Calculations on monoclinic LiSr₂LaSe₄ (P2/m) with r2SCAN meta-GGA yield a theoretical smallest direct gap of 1.884 eV.
Calculations on tetragonal TiPd₂Sn (I4/mmm) with PET-MAD-S 1.6 (machine-learned potential) yield an elastic constant C44 of 58.56 GPa, a Poisson's ratio (Hill average) of 0.391, a longitudinal speed of sound in a polycrystal of 4.325 km/s, a transverse speed of sound in a polycrystal of 1.831 km/s and an elastic Debye temperature of 242.0 K. Experimentally, it has a Debye temperature of 237 K (polycrystal, calorimetric, low-temperature specific heat).
Calculations on tetragonal ordered Ir₃Si₀.₅Ge₀.₅ (I4̄2m) (uniaxially strained by +1.5% along [001]) with r2SCAN meta-GGA yield a mean transverse strain of -0.471 %.
Calculations on hexagonal SrCu₂Si (P6₃/mmc) with PET-MAD-S 1.6 (machine-learned potential) yield a lowest optical phonon at the zone centre (negative if imaginary) of 48.47 cm⁻¹.
With GW (G0W0@PBEsol), we obtain for rhombohedral ordered ZnS₀.₄Se₀.₂Te₀.₄ (R3m) (uniaxially strained by +1.5% along [11̄00], zero transverse strain) a theoretical band gap of 1.1 eV.
With DFT (PBEsol), we obtain for tetragonal PdCuZnAl (P4mm) a bulk modulus of 149 GPa.
With PBEsol+D3(BJ), we obtain for orthorhombic Cd₂ZnSeTe₂ (Imm2) a theoretical smallest direct gap of 0.496 eV.
With EV93, we obtain for tetragonal ScTa₂Fe₃ (P4/mmm) a net moment of 0.2 μB per atom.
Calculations on orthorhombic SnPtO₄ (Fdd2) with r2SCAN meta-GGA yield a volume of 12 Å³ per atom.
Calculations on Al3In2As5 (Imm2) with TM yield a volume of 25 Å³ per atom.
Calculations on rhombohedral NiPtF₆ (R3̄) ((101̄0) in-plane biaxial strain of -1.5%) with DFT (PBEsol) yield a largest spin moment on one atom of 1.608 μB, an energy relative to the unstrained cell of 1.613 meV/atom and a mean in-plane stress, positive in tension of -1.434 GPa.
Calculations on SnGe5Si2 (Cmm2) with PET-OMat-S (machine-learned potential) yield a lowest optical phonon at the zone centre (negative if imaginary) of 63.22 cm⁻¹.